Computed values

Formula  Space group  Theory  Formation enthalpy [eV per atom]  measured
Ni3TeO6  C2  r²SCAN+U  -1.20  Ni3TeO6 (R3): formation enthalpy = -1265 kJ/mol, or -1.311 eV/atom (powder, 298 K, transpiration vapour pressure)
monoclinic Na2LiAlH6  P21/c, monoclinic  r2SCAN meta-GGA  -0.30  -